Ti4InP3 (P6_3/mmc, No. 194) / SCAN (remark: doubtful: it includes the strain energy of another functional's geometry) / formation energy from the elements: -1.02 eV atom⁻¹
KIrS2 (P-3m1, No. 164) / HISS / electron effective mass: 0.44 m_0
NbO2 (I41/amd) / LDA (VWN) / DOS near EF (about ±0.2 eV): 0.255 states/eV per atom
BaYb2NiO5 (Immm), +1.5% uniaxial strain along [001], other dimensions held / hybrid DFT (HSE06) / average nearest-neighbor distance: 2.192 Å / distance from nickel to the closest atom in its first coordination shell: 1.864 Å / longest Ni bond length in the first coordination shell: 1.864 Å
YIn2Ga2Sb5 (Immm, No. 71) / DFT-PBEsol / formation energy from the elements: -0.12 eV atom⁻¹
Sr2LuO3F (P4/nmm) / DFT (r2SCAN) / average volume per atom: 16.5 Å^3/atom
La2ZnPtO6 (P2_1/c, No. 14) / hybrid DFT (HSE06) (remark: doubtful: it includes the strain energy of another functional's geometry) / formation energy from the elements: -2.35 eV atom⁻¹
TiCo (Pm-3m, No. 221), -2.4% uniaxial strain along [111] / vdW-DF (remark: doubtful) / magnetic moment: 0.37 Bohr magnetons per atom
Mg3Cd2ZnO6 (P3m1, No. 156) / DFT-PBEsol / shear modulus (VRH average): 29.23 GPa / Hill Young's modulus EH: 80.81 GPa / second-order elastic constant C11: 153.8 GPa / second-order elastic constant C12: 90.03 GPa / second-order elastic constant C13: 93.19 GPa
MgHg4S2Se3 (R3m, No. 160), -2.25% biaxial strain in the (0001) plane, other dimensions held / DFT (r2SCAN) / average nearest-neighbor distance: 2.550 Å / distance from sulfur to the closest atom in its first coordination shell: 2.483 Å / longest S bond length in the first coordination shell: 2.550 Å
InSeS (P2_1/c, No. 14) / r2SCAN+D3(BJ) / calculated minimum vertical band gap: 1.969 eV
Sc2Si4O11 (P-1, No. 2), +0.8% uniaxial strain along [100] / r2SCAN+D3(BJ) / electron effective mass: 1.63 m_0
InGa2NSb2 (Cm, No. 8) / DFT (r2SCAN) / DOS near EF (about ±0.2 eV): 0.140 states/eV per atom
MgCdZn4Te6 (P3m1) / PET-OMAD-S (machine-learned potential) / second-order elastic constant C44: 15.63 GPa / Hill-averaged Poisson ratio: 0.315 / longitudinal sound velocity vl (polycrystalline): 3.568 km/s / isotropic aggregate VS: 1.854 km/s / Debye temperature ΘD from the average sound velocity: 199.1 K
MnPt9Au2 (P4/mmm, No. 123), +0.75% biaxial strain in the (100) plane / DFT-PBEsol / lattice parameter c: 11.93 Å / D_calc: 20.05 g/cc / average nearest-neighbor distance: 2.740 Å / distance from manganese to the closest atom in its first coordination shell: 2.710 Å / longest Mn bond length in the first coordination shell: 2.767 Å / εzz (z normal to the (100) plane): -1.033 %
TiMoAlC (P-3m1, No. 164) / PET-OMat-S (machine-learned potential) (remark: without LO-TO splitting) / ω_max(Γ): 656 cm^-1
MgZn3S3Te (P3m1, No. 156) / DFT-PBEsol / average volume per atom: 22.2 Å^3/atom
La2Y2Ge2O (I4/mmm, No. 139) / DFT-PBEsol / average volume per atom: 23.6 Å^3/atom
Mo4Te7Se (Cm, No. 8), -2.4% biaxial strain in the (100) plane / r2SCAN+rVV10 / average volume per atom: 24.3 Å^3/atom
BaSnF6 (Fm-3m, No. 225), -1.6% biaxial strain in the (111) plane / GW (G₀W₀@r2SCAN) / calculated minimum vertical band gap: 10.46 eV
beta-Zn2V2O7 (C2/m), +3.6% shear strain between [010] and [100] / GLLB-SC / calculated electronic band gap: 3.92 eV
MgScZn (P4/nmm, No. 129) / PET-OMat-S (machine-learned potential) / shear modulus (VRH average): 33.11 GPa / Hill Young's modulus EH: 81.96 GPa / second-order elastic constant C11: 78.76 GPa / second-order elastic constant C12: 33.23 GPa / second-order elastic constant C13: 42.59 GPa / second-order elastic constant C33: 74.93 GPa
PbSnO3 (I4/mcm, No. 140), -1.5% biaxial strain in the (001) plane / rMS-RPBEl / average volume per atom: 13.6 Å^3/atom; vs measured: unstrained PbSnO3 (Fd-3m): volume = 15.39 Å³/atom (diffraction)
Ta3TiMn8In4 (Pm-3m) / PET-OMat-S (machine-learned potential) / shear modulus (VRH average): 74.17 GPa / Hill Young's modulus EH: 178.3 GPa / second-order elastic constant C11: 171.3 GPa / second-order elastic constant C12: 63.87 GPa / second-order elastic constant C44: 92.08 GPa / Hill-averaged Poisson ratio: 0.202